1. Mn4 Ni1 Pt4 [I4/mmm]: SevenNet-0 (machine-learned potential) (remark: not the ground state) single-crystal elastic constant C11 139.7 GPa, single-crystal elastic constant C12 172.9 GPa, single-crystal elastic constant C13 185.6 GPa, single-crystal elastic constant C33 279.5 GPa, single-crystal elastic constant C44 56.30 GPa
2. Al1 Cu1 Zr1 [P-62m]: PBEsol E_f -0.45 eV atom⁻¹
3. Cu7 O4 Tl1 [C2/m]: AM05 theoretical VBM–CBM gap 0.62 eV
4. Be2 Cd2 Se1 Te3 [P3m1]: r2SCAN harmonic average of the effective mass of holes over crystal directions 0.337 mₑ, G_VRH 18.45 GPa, VRH Young's modulus 49.06 GPa, single-crystal elastic constant C11 64.41 GPa, single-crystal elastic constant C12 37.45 GPa
5. Sn2Mn3S3Se2 [R3m]: r2SCAN near-Fermi-level density of states (DOS, window half-width ≈ 0.2 eV) 0.230 states/eV per atom, spin polarization ratio near the Fermi energy 2.52 %, highest spin magnetic moment among all atomic sites 4.366 Bohr magnetons
6. Ge1 In2 Mg1 O5 [P3m1]: HSE06 theoretical lowest direct bandgap 2.345 eV, median energy of optical transitions 7.143 eV
7. Ta3Os [Pm-3n], -0.75% uniaxial strain along [110]: HSE06 theoretical VBM–CBM gap 0.00 eV
8. Cd1 S2 Se3 Zn4 [Imm2], ε_biax = -3% in the (100) plane, all other strains zero: PBEsol+D3(BJ) harmonic average of the effective mass of holes over crystal directions 0.299 mₑ, strain energy per atom 22.30 meV per atom, average in-plane stress (σ_xx + σ_yy)/2 (tensile > 0) -6.008 GPa
9. Fe1 Ge2 Mn4 N2 V1 [I422]: PBEsol (remark: doubtful) theoretical VBM–CBM gap 0.00 eV
10. Fe1 Pd6 Pt1 [P4/mmm]: LDA near-Fermi-level density of states (DOS, window half-width ≈ 0.2 eV) 1.279 states/eV per atom, spin polarization ratio near the Fermi energy -12.08 %, highest spin magnetic moment among all atomic sites 3.245 Bohr magnetons
11. C12H12S4 [P2_1/c], at p = 3 GPa: r²SCAN+D4 harmonic average of the effective mass of holes over crystal directions 0.660 mₑ
12. K1 Na1 Se1 [P4/nmm]: WC (remark: doubtful) harmonic average of the effective mass of holes over crystal directions 1.311 mₑ
13. arsenic(V) chloride [P2_1/c], in the SbCl5 lattice: LDA (remark: doubtful) harmonic average of the effective mass of holes over crystal directions 5.330 mₑ
14. MgZrHg [P4/nmm]: HSE06 volume per atom 21.6 Å³ per atom
15. TaC [P63/mmc], started as NiAs type: PET-MAD-S 1.6 (machine-learned potential) G_VRH 186.5 GPa, VRH Young's modulus 446.0 GPa, total energy with respect to the NaCl-type structure 362.4 meV per atom, ν (Hill average) 0.196, polycrystalline longitudinal elastic wave velocity v_l 6.010 km s⁻¹, v_t (polycrystal) 3.696 km s⁻¹ [experimental value: TaC (Fm-3m): shear modulus = 221 GPa, Young's modulus = 560 GPa, Poisson's ratio = 0.24 (298 K)]
16. Ir2 Pb7 Sn1 [Cm], +1.5% equibiaxial strain in (001): rSCAN near-Fermi-level density of states (DOS, window half-width ≈ 0.2 eV) 0.434 states/eV per atom
17. Ag1 Cu5 P1 [P4/mmm], shear strain of +2.25% between the [110] and [001] directions: PBEsol optical reflectivity at a wavelength of 589 nm 62.78 %, refractive index at 589 nm 2.003, imaginary refractive index (589 nm) 3.537, refractive index at 193 nm 1.208, imaginary refractive index (193 nm) 1.669
18. Al1 H1 S2 [Pmn2_1]: GW (G0W0 from r²SCAN) theoretical lowest direct bandgap 3.433 eV, median energy of optical transitions 8.889 eV
19. Bi1 La1 O6 Sr1 Zr1 [R3]: SevenNet-0 (machine-learned potential) volume per atom 16.5 Å³ per atom
20. C8 Hf2 Nb3 Ta3 [P2/m]: MACE-MPA-0 (machine-learned potential) G_VRH 208.1 GPa, VRH Young's modulus 517.3 GPa, ν (Hill average) 0.243, polycrystalline longitudinal elastic wave velocity v_l 7.322 km s⁻¹, v_t (polycrystal) 4.265 km s⁻¹, elastic Debye temperature θ_D 622.9 K
21. Mo1 Re1 S4 [P-6m2], at p = 0.5 GPa: LDA total magnetic moment per atom 0.00 Bohr magnetons per atom
22. carbon dioxide [Fm-3m], at p = 4 GPa: BEEF-vdW volume per atom 7.6 Å³ per atom [experimental value: CO2 (Pa-3) at ambient pressure: volume = 14.82 Å³/atom (150 K, diffraction)]
23. Ce1 Cu2 La3 O8 [Amm2]: PBEsol (remark: doubtful: the average over energy may be far from the value at the Fermi level itself, and can even change the other way) near-Fermi-level density of states (DOS, window half-width ≈ 0.4 eV) 0.822 states/eV per atom
24. Fe3Ni5 [P4/mmm], at 3 GPa: mBEEF theoretical VBM–CBM gap 0.00 eV
25. Ge1 Ni6 Si1 [R-3m], +1.5% axial strain in the [0001] direction: MACE-MPA-0 (machine-learned potential) strain energy per atom 2.173 meV per atom, uniaxial stress σ (positive in tension) 4.141 GPa
26. Rh3PO7 [R3m], on the lattice of Co3PO7: optB88-vdW near-Fermi-level density of states (DOS, window half-width ≈ 0.4 eV) 0.406 states/eV per atom
27. Nb1 Ru1 Sc1 [Pmmm]: r2SCAN mass per unit volume 7.656 g cm⁻³, avg. NN distance r_NN 2.760 Å, a 4.465 Å, cell parameter along the b axis 4.580 Å, c-axis length 10.14 Å, average distance from the Nb site to its first coordination shell 2.939 Å
28. Ba3 Nb2 O9 Sr1 [P-3m1]: r2SCAN (remark: doubtful) harmonic average of the effective mass of holes over crystal directions 1.844 mₑ
29. Si3 Ti2 V1 [Amm2], +1% equibiaxial strain in (010): LDA near-Fermi-level density of states (DOS, window half-width ≈ 0.2 eV) 0.624 states/eV per atom, strain energy per atom 1.733 meV per atom, average in-plane stress (σ_xx + σ_yy)/2 (tensile > 0) 2.182 GPa
30. C5H8S3 [C2/c]: r²SCAN+rVV10 theoretical lowest direct bandgap 2.502 eV
31. Ge1 Sn3 Te4 [P2/c]: PBEsol E_f -0.23 eV atom⁻¹
32. Bi4 S9 Sb2 [Cm]: PET-OMat-S+D3(BJ) (machine-learned potential) E_f -0.43 eV atom⁻¹